Computed values

Au1 Ba1 P1 Sr1 (F-43m, no. 216); DFT (LDA); lowest zone-centre optic mode frequency (negative when imaginary) 83.85 1/cm
Ag2 Ge1 Li1 (Fm-3m, no. 225); DFT (r2SCAN); ρ(300 K) 13.4 μΩ cm
Al1 Mo1 Nb1 W1 (P4mm, no. 99); DFT-PBEsol (remark: without LO-TO splitting); maximum zone-center phonon frequency (no LO-TO splitting) 327 1/cm
C4 Mo1 Ti3 (R-3m, no. 166); DFT-PBEsol; average volume per atom 9.9 Å³ per atom
C2 Cr2 Sr1 (I4/mmm, no. 139), +1% biaxial strain in the (001) plane; DFT (LDA); average volume per atom 13.6 Å³ per atom
Cu1 Pd1 V2 (P4/mmm, no. 123); DFT (LDA); density of states within about 0.2 eV of the Fermi energy 1.016 states/eV per atom; avg. Fermi velocity vF 3.376 10⁵ m/s
Sc4TiVNi6 (C2/m); DFT (r2SCAN); cell parameter a 8.412 angstrom; unit-cell parameter b 6.130 angstrom; c 7.197 angstrom; calculated density 5.904 g/cm3; average nearest-neighbor distance 2.487 angstrom; lattice angle β of the conventional cell 107.0 degrees
Al2 In2 La1 (I4/mmm, no. 139); vdW-DF3-opt2; E_form -0.25 eV per atom
Hf1 O3 Sr1 (R-3c, no. 167); DFT (LDA) (remark: doubtful: it includes the strain energy of another functional's geometry); E_form -3.79 eV per atom; vs expt.: Hf1 O3 Sr1 (Pnma): formation enthalpy = -1784 kJ/mol (298 K, Kubaschewski's thermochemical tables)
ZnN6 (P21/c), +1.5% biaxial strain in the (100) plane; rVV10; strain energy per atom 0.721 meV atom⁻¹; average in-plane stress (σxx + σyy)/2 (tensile > 0) 0.474 GPa
Rb2ZrCl4Br2 (I4/m); PET-OMat-S+D3(BJ) (machine-learned potential); modulus of rigidity (Hill average) 5.71 GPa; Hill Young's modulus EH 14.99 GPa; elastic constant C11 22.94 GPa; elastic constant C12 6.29 GPa; elastic constant C13 10.14 GPa; elastic constant C33 20.61 GPa
CsSrCl3 (P4/mbm); PET-OMat-S+D3(BJ) (machine-learned potential); E_form -2.60 eV per atom